Simulation summary

Ca4Po3Te [Pm-3m] | DFT (LDA) | longitudinal sound speed in the polycrystalline material 3.581 km s⁻¹ | shear sound speed (polycrystalline) 2.119 km s⁻¹ | Debye temperature (elastic) 220.3 K
BaSn3Te4 [Pm-3m] | PET-OMAD-S (machine-learned potential) | Debye temperature (elastic) 179.8 K
Hg5S2SeTe2 [R3m] | PET-OMat-S (machine-learned potential) (remark: without LO-TO splitting) | ω_max(Γ) 248 cm-1
Au2Sn [P4/nmm] | DFT (PBEsol) | density of states N(E) averaged over approximately EF ± 0.2 eV 0.328 states/eV per atom | directionally averaged bare plasma frequency 7.035 eV | free-carrier plasma energy in the ab plane 6.937 eV | ωp ∥ c 7.227 eV | direction-averaged resistivity scaling figure of merit (ρ0λ) 10.77 10⁻¹⁶ Ω m² | in-plane ρλ product 11.03 10⁻¹⁶ Ω m²
CaIr2SiP [I4mm] | DFT (PBEsol) | lowest zone-center optical phonon frequency (negative if imaginary) 102.0 cm-1 | phonon-induced electrical resistivity parallel to the basal plane at 300 K 21.22 μΩ cm | phonon-limited resistivity along the c axis at 300 K 12.64 μΩ cm | λep 0.251 | electron mean free path λ (300 K) 11.77 nm
monoclinic Ag2Al2SSe3 [C2], +2.4% [100] uniaxial strain | DFT (PBEsol) | lowest zone-center optical phonon frequency (negative if imaginary) 26.27 cm-1
KMgSb [P63/mmc] | WC (remark: without LO-TO splitting) | ω_max(Γ) 272 cm-1
hexagonal hafnium selenide (HfSe) [P-6m2], in the TiSe lattice | DFT (r2SCAN) | density of states N(E) averaged over approximately EF ± 0.2 eV 0.075 states/eV per atom
triclinic Ca2AsP3N8 [P1] | DFT (r2SCAN) | calculated density 3.512 g cm⁻³ | nearest-neighbor distance averaged over all atoms 1.745 angstrom | lattice constant a 5.463 angstrom | lattice parameter b 5.487 angstrom | lattice constant c 6.751 angstrom | average distance d_avg from P to the 4 nearest atoms 1.643 angstrom
Mg2SiO4 [Fd-3m], +1.5% uniaxial strain along [111] | PBEsol+D3(BJ) | strain energy per atom 2.040 meV atom⁻¹ | uniaxial stress (+ tensile, − compressive) 4.659 GPa
monoclinic sodium yttrium bismuth telluride (Na2YBiTe4) [P2/m], +2% equibiaxial strain in (100) | GW (G₀W₀@r2SCAN) | calculated minimum direct energy gap 2.219 eV
cubic Mg-Zr-Ir-In compound MgZrIrIn [F-43m], +3% uniaxial deformation along [110], cell otherwise fixed | HISS | calculated minimum direct energy gap 1.848 eV
orthorhombic calcium vanadium oxide (Ca2VO3) [Immm], +1.6% uniaxial deformation along [010], cell otherwise fixed | HLE16 | max. atomic spin moment ms 2.881 μ_B
rhombohedral LaAuSeTe [R-3m] | r2SCAN+SOC | formation energy -1.30 eV/atom
rhombohedral zirconium aluminum oxide (Zr6AlO) [R-3] | DFT (PBEsol) | bulk modulus B 116 GPa
rhombohedral Ga3AlP2Sb2 [R3m] | PET-OMat-S (machine-learned potential) | bulk modulus B 56 GPa
tetragonal cesium lithium bromide (CsLi2Br3) [P-4m2] | hybrid DFT (HSE06) | lattice constant a 4.265 angstrom | lattice constant c 10.01 angstrom | calculated density 3.524 g cm⁻³ | nearest-neighbor distance averaged over all atoms 2.752 angstrom | average distance d_avg from Br to the 2 nearest atoms 2.576 angstrom
hexagonal Sc2AsTe [P6_3/mmc], -3% equibiaxial strain in (0001) | DFT (LDA) | density of states N(E) averaged over approximately EF ± 0.2 eV 0.497 states/eV per atom | strain energy per atom 17.57 meV atom⁻¹ | mean in-plane stress σ∥ (positive = tensile) -4.460 GPa
cubic boron nitride [F-43m] | PET-OMAD-S (machine-learned potential) | volume per atom 5.9 Å³/atom; vs observed: volume 5.91 Å³/atom (diffraction)
monoclinic Ba3SrZn2Bi2Sb2 [Pm] | DFT (PBEsol) | density of states N(E) averaged over approximately EF ± 0.2 eV 0.140 states/eV per atom | isotropic shear modulus μ (Hill approximation) 13.56 GPa | VRH-averaged elastic modulus E 35.83 GPa | Voigt-Reuss-Hill Poisson ratio ν_VRH 0.321 | longitudinal sound speed in the polycrystalline material 2.887 km s⁻¹ | shear sound speed (polycrystalline) 1.482 km s⁻¹
cubic gold silicide (Au7Si) [Fm-3m] | hybrid DFT (HSE06) | bulk modulus B 140 GPa
tetragonal Ag-Cu compound AgCu8 [I4/mmm], +1.6% equibiaxial strain in (001) | DFT (PBEsol) | volume per atom 12.0 Å³/atom
monoclinic tungsten indium oxide (WInO4) [C2/m] | hybrid DFT (HSE06) | maximum phonon frequency at Γ (simulation cell) 853.8 cm-1
triclinic Cu2ZnSnS3Se [P1] | hybrid DFT (HSE06) | volume per atom 21.0 Å³/atom
TiFeCoGa [F-43m] | DFT (r2SCAN) (remark: without LO-TO splitting) | ω_max(Γ) 291 cm-1
trigonal zinc lanthanum nickel arsenide (ZnLaNi2As2) [P-3m1] | HISS | volume per atom 16.6 Å³/atom
MoPd3Zn2 [P4/mmm] | MACE-MPA-0 (machine-learned potential) | isotropic shear modulus μ (Hill approximation) 71.36 GPa | VRH-averaged elastic modulus E 187.3 GPa | c11 278.8 GPa | c12 107.4 GPa | c13 131.5 GPa | c33 208.2 GPa
monoclinic Cd2Sn2P3Sb [C2] | r2SCAN0 | calculated bandgap 1.54 eV
TeCl3 [Cm] | HSE06+D3 | calculated minimum direct energy gap 3.642 eV
SrPdIn [C2/m] | DFT (PBEsol) | ρ(300 K) 24.3 μΩ cm
monoclinic yttrium scandium copper oxide (YSc2Cu3O6) [C2/m] | hybrid DFT (HSE06) | formation energy -2.53 eV/atom
triclinic Ag2AlAsS4 [P1] | HISS (remark: doubtful: this method may have relaxed the cell to another structure than the given one) | calculated bandgap 2.75 eV